{"formula": "Au₆Sb₂Sn", "sg": "Fdd2, #43", "xc": "r2SCAN", "average Bader volume of Au [Å3]": 22.3, "average Bader volume of Sn [Å3]": 19.2, "average Bader volume of Sb [Å3]": 22.0}
{"formula": "Cu₂InZr₂", "sg": "P4/mbm, #127", "xc": "r2SCAN", "interband ε2 at 3 eV": 14, "interband ε2 at 5 eV": 10}
{"formula": "H₂PbSr₃", "sg": "Cmcm, #63", "xc": "r2SCAN+rVV10", "effective mass of electrons [m_0]": 0.26}
{"formula": "AlCa₂CuO₅", "sg": "Ima2, #46", "xc": "HSE06", "calculated VBM–CBM gap [eV]": 1.3}
{"formula": "Ni₅Si₃Sr", "sg": "Cmcm, #63", "xc": "r2SCAN", "interband ε2 at 0.5 eV": 67, "interband ε2 at 0.75 eV": 44, "interband ε2 at 1 eV": 33, "interband ε2 at 1.25 eV": 35, "interband ε2 at 1.5 eV": 25, "interband ε2 at 2 eV": 18}
{"formula": "SiSn₆Ti₁₀", "sg": "P3̄1m, #162", "xc": "r2SCAN", "G-modulus [GPa]": 67.5, "Young's modulus (Y) [GPa]": 170, "Poisson ratio (ν)": 0.26, "density [g/cm^3]": 6.44, "bulk modulus −V(∂P/∂V) [GPa]": 117, "universal elastic anisotropy (AU)": 0.52}
{"formula": "CoO₆PtTe", "sg": "P4₂nm, #102", "xc": "r2SCAN+U", "formation enthalpy [eV atom⁻¹]": -1.1}
{"formula": "CuAl2-type Ta2Ni", "sg": "I4/mcm", "xc": "r2SCAN", "V/N [A^3/atom]": 15, "expt.": "volume 15.69 Å³/atom (diffraction)"}